Simulation summary

Crystal & Space group & Case & Theory & Remark & Result & expt. \\
\hline
In$_4$GaAlN$_6$ & Cm & -2% axial strain in the [001] direction & GFN1-xTB (tight binding) & - & V/N 15 Å^3/atom & - \\
Cs3NbO8 & I-42m & - & DFT-r2SCAN & without LO-TO splitting & maximum zone-center phonon frequency (no LO-TO splitting) 908 cm^-1 & highest zone-centre phonon 835 cm⁻¹ (powder, room-temperature Raman) \\
WNiSi$_4$ & C2/m & - & DFT-PBEsol & - & computed band gap 0.0 eV & - \\
ZrSSe & - & two-dimensional (2D) nanosheet & DFT-PBEsol & - & m$_e$* 0.39 mₑ & - \\
MgHfFe2Pt2 & Imm2 & +2% biaxial strain in the (001) plane & DFT-PBE & - & magnetization M 0.8 μ_B/atom & - \\
NaBiO$_3$ & C2/m & - & HSE06@PBE & - & computed band gap 2.6 eV & NaBiO3 (R-3): band gap 2.53 eV \\
ordered Sn$_{0.4}$Si$_{0.6}$C & R3m & under biaxial strain of +3% in the (10$\bar{1}$0) plane & DFT-PBEsol & - & lattice constant c 41.60 angstrom; ρ 4.842 g/cm^3; ⟨d$_{NN}$⟩ 1.955 angstrom; shortest Si–neighbor distance in the first coordination shell 1.884 angstrom; longest Si–X distance (X = first-shell neighbor) 2.024 angstrom; strain component in the direction normal to (10$\bar{1}$0) -1.270 % & - \\
Pb3GeSn2 & Imm2 & +1.5% shear strain between [100] and [010] & DFT-PBE & - & density of states within about 0.2 eV of the Fermi energy 0.255 states/eV per atom; E$_{strain}$ 0.240 meV atom⁻¹; shear stress τ 0.135 GPa & - \\